Calculated properties

Task: estimate the DFT (PBEsol) result for Ag₃P₁₁ (Cm, monoclinic) (under biaxial strain of -1.5% in the (001) plane).
Answer: average volume per atom 19.5 Å³/atom
Measurements on unstrained Ag3P11 (Cm) find a volume of 20.31 Å³/atom (diffraction).

Q: What does PET-OMat-S (machine-learned potential) give for Ga₇N₅P₂ (R3m, rhombohedral)?
A: The enthalpy of formation is -0.29 eV per atom.

Task: estimate the SevenNet-l3i5 (machine-learned potential) result for IrCo5 (C2/m).
Answer: bulk modulus K 217 GPa

Q: What does DFT (PBEsol) give for ScYTe₄ (C2/m, monoclinic)?
A: The calculated E_gap is 0.00 eV.

Q: What does HSE06 hybrid DFT give for Lu₂S₃ (Pnma, orthorhombic)?
A: The calculated direct gap Eg,dir is 1.532 eV.

Task: estimate the r²SCAN+D3(BJ) result for 1T-TiSe₂ (P3̄m1, trigonal) (4 GPa, 1T-type octahedral starting geometry).
Answer: mass per unit volume 5.695 g/cc, mean nearest-neighbour distance 2.521 Å and shortest interatomic distance involving Ti 2.521 Å
When TiSe2 (hexagonal, P-3m1) at ambient pressure is measured, the density is 5.26 g/cm³.

Task: estimate the optB88-vdW result for RuCu₃Ti₂ (Cmmm, orthorhombic).
Answer: density of states within about 0.2 eV of the Fermi energy 0.918 states/eV per atom

Q: What does HSE06+D3 give for GaSH (Amm2, orthorhombic)?
A: The mass per unit volume is 2.841 g/cc, the mean nearest-neighbour distance is 1.753 Å, the unit-cell edge length a is 3.478 Å, the b-axis lattice constant is 6.188 Å, the cell parameter along the c axis is 5.583 Å and the H-site bond distance averaged over the first neighbor shell is 1.530 Å.